Calculations on the (10-10) hexagonal PtPb surface with RPBE yield an adsorption energy of atomic hydrogen at the GGA-RPBE level of -0.43 eV.
Calculations on orthorhombic Mg₂PdO₄ [Imma] with HSE yield a computed band-gap energy of 2.47 eV.
With r²SCAN, we obtain for cubic Ti₄Fe₉Ga₃ [Pm-3m] an E_f of -0.20 eV per atom.
With HSE, we obtain for orthorhombic Zn₂NCl [Pna2₁] a computed Eg (direct) of 3.54 eV. As measured, it has a band gap of 3.21 eV.
Calculations on the (010) surface of Li3Ba3LaSm2O9 [C2221] with r2SCAN+rVV10 (remark: the crystal distorts in a learned potential; 4f levels left out) yield an ionisation energy I at the semilocal level of 2.68 eV and an electron affinity χ from a semilocal functional of -0.74 eV.
Calculations on orthorhombic SmScO₃ [Pnma] with r²SCAN (remark: 4f levels left out) yield a computed band-gap energy of 4.99 eV. When SmScO3 (Pnma) is measured, the band gap is 5.55 eV (film, ellipsometry).
With r2SCAN+rVV10, we obtain for (H3O)2(N2O5)(NO3)2 [C2] a shear modulus G of 5 GPa and a tensile modulus of 13 GPa.
With BEEF-vdW, we obtain for hexagonal Cs₃Bi₇O₉Te₃ [P6₃] (compare: mixture) an E_f (BEEF-vdW) of -1.089 eV per atom, a σ(ΔEf) over the BEEF-vdW ensemble of 0.127 eV per atom, an ensemble error estimate for the energy with respect to the mixture of competing phases of 27 meV atom⁻¹ and a fraction of ensemble samples in which its formation from the competing phases is energetically favourable of 13 %.
Calculations on tetragonal YCu₄P₂ [P4₂/mnm] with r²SCAN yield a magnetic moment of 0.00 μB/atom.
With derived from HSE06, and from the study of doping limits (r2SCAN+rVV10, against HSE06's band edges), we obtain for monoclinic Na₂GeSe₃ [P2₁/c] an energy difference between the n-type and p-type doping limits of 1.53 eV.
With r²SCAN, we obtain for FeCoSn2 [P2/m] a shear modulus G of 58 GPa and a tensile modulus of 147 GPa.
Calculations on monoclinic GdAl₂₃Si₆O₄₈ [Pm] with r²SCAN (remark: the magnetic order is undecided) yield a maximum local moment m_max of 6.79 μ_B, a saturation magnetic polarisation Js of 0.11 T and an energy of the lowest non-ferromagnetic order relative to the ferromagnetic state of 0.0 meV per magnetic atom.
Calculations on the (0 0 1) triclinic MnCoB₂ surface [P-1] with r²SCAN yield a work function of 5.24 eV.
Calculations on monoclinic TiSb₂ [C2/m] with r2SCAN+rVV10 yield a cell volume per atom of 22.3 Å³ per atom. Measurements on TiSb2 (I4/mcm) find a volume of 21.51 Å³/atom (293 K, diffraction).
With r²SCAN, we obtain for triclinic Mo₁₀As₇ [P1] (NM calculation) an E_f of -0.16 eV per atom.
With r²SCAN, we obtain for rhombohedral KNa₂LaPd₆B₂ [R3m] a computed band-gap energy of 0.00 eV.